DFT results

Within GAM, the point defect Sc_Nb in A15 Nb3Au (1 in 24) is found to have a density of states within about 0.4 eV of the Fermi level of 1.191 states/eV per atom.
Ge3Si3C2 [Pmm2] was studied in PBEsol, where its density of states within about 0.4 eV of the Fermi level equals 0.096 states/eV per atom.
The point defect V_Pt× (site 5 of 5) in MoCoPt14 [P4/mmm] (32-atom cell) was studied in PBEsol, where its density of states within about 0.4 eV of the Fermi level equals 1.176 states/eV per atom, its spin polarisation near the Fermi level equals -10.65 %, its net spin moment of the cell equals 6.401 μB and its largest spin moment on one atom equals 2.119 μB.
Within PBEsol, the point defect Hf_Zr (site 1 of 2) in MgZr6Sn [P-6m2] (1 in 18) is found to have a density of states within about 0.4 eV of the Fermi level of 0.891 states/eV per atom.
Within r²SCAN+rVV10, a neutral Ta-on-Nb antisite in Ta2NbRh2Co7 [P4mm] (48-atom cell) is found to have a density of states within about 0.4 eV of the Fermi level of 0.778 states/eV per atom.
La3Mo2WN6 [C2/m] was studied in HSE06, where its density of states within about 0.4 eV of the Fermi level equals 0.255 states/eV per atom, its shear modulus (Hill average) equals 123.3 GPa, its Young's modulus (Hill average) equals 306.6 GPa, its Poisson's ratio (Hill average) equals 0.243, its longitudinal speed of sound in a polycrystal equals 6.518 km/s and its transverse speed of sound in a polycrystal equals 3.800 km/s.
Within PBEsol+D3, fluorite-type gold dialuminide is found to have a density of states within about 0.4 eV of the Fermi level of 0.293 states/eV per atom.
The point defect W_Mo (site 1 of 2) in Ta4NbMo2C7 [Cm] (1 in 6) was studied in optB88-vdW, where its density of states within about 0.4 eV of the Fermi level equals 0.385 states/eV per atom.
RuCo2Pt2Al5 [Amm2] was studied in r2SCAN, where its density of states within about 0.4 eV of the Fermi level equals 0.339 states/eV per atom.
Within HSE06, Pt substituting for Cu (next to 2 Al, 8 Cu and 2 Ni) in NiCu6Al [P4/mmm] (1 in 24) is found to have a density of states within about 0.4 eV of the Fermi level of 0.274 states/eV per atom.
The point defect V_Sn× (next to 3 In, 4 Ni and 2 Rh) in RhNi5In3Sn3 [Pmm2] (24-atom cell) was studied in HISS, where its density of states within about 0.4 eV of the Fermi level equals 0.361 states/eV per atom.
Within PBEsol, Ti4BiN2S [P-6m2] is found to have a density of states within about 0.4 eV of the Fermi level of 0.532 states/eV per atom.
In experiments on Co3TeO6 (R3), the ordered moment is 2.87 μB (for Co, 1.5 K, neutron powder diffraction). Co3TeO6 [R3] was studied in r2SCAN (remark: not the ground state), where its density of states within about 0.4 eV of the Fermi level equals 0.261 states/eV per atom, its spin polarisation near the Fermi level equals -82.06 % and its largest spin moment on one atom equals 2.687 μB.
Within HSE06, the point defect Zn_Al (8-fold site) in BaGa4Al3 [P4/mmm] (8.33% Zn) is found to have a density of states within about 0.4 eV of the Fermi level of 0.245 states/eV per atom.
Within HSE06, a neutral Mo vacancy (site 3 of 3) in TiMo3Te8 [Pmm2] (24-atom cell) is found to have a density of states within about 0.4 eV of the Fermi level of 0.316 states/eV per atom.
Within PBEsol, Zr substituting for Hf in Hf6O [R-3] (1 in 24) is found to have a density of states within about 0.4 eV of the Fermi level of 0.598 states/eV per atom.
Within HSE06, the point defect V_B× in CaYPd8B2 [P-31m] (36-atom cell) is found to have a density of states within about 0.4 eV of the Fermi level of 0.263 states/eV per atom.
LaYRu2Si2 [P4mm] was studied in PBEsol+SOC, where its density of states within about 0.4 eV of the Fermi level equals 0.671 states/eV per atom.
MoCr2 [Fd-3m] was studied in PBEsol, where its density of states within about 0.4 eV of the Fermi level equals 1.343 states/eV per atom.
Within r2SCAN, the point defect Ni_Pt× in FeCoPtNi [I-4m2] (32-atom cell) is found to have a density of states within about 0.4 eV of the Fermi level of 0.719 states/eV per atom, a spin polarisation near the Fermi level of -61.07 %, a net spin moment of the cell of 48.2 μB and a largest spin moment on one atom of 3.183 μB.
The point defect V_Cu× (site 1 of 3) in MgCu9In2 [C2/m] (36-atom cell) was studied in PBEsol, where its density of states within about 0.4 eV of the Fermi level equals 0.378 states/eV per atom.
The point defect Rh_Si in linzhiite (iron disilicide) (1 in 16) was studied in PBEsol, where its density of states within about 0.4 eV of the Fermi level equals 0.416 states/eV per atom.
The point defect Cd_Li in Li2CuAs [P-3m1] (1 in 36) was studied in r²SCAN+SOC, where its density of states within about 0.4 eV of the Fermi level equals 0.068 states/eV per atom.
Within HSE06, CaPt3B [P-31m] is found to have a density of states within about 0.4 eV of the Fermi level of 0.216 states/eV per atom.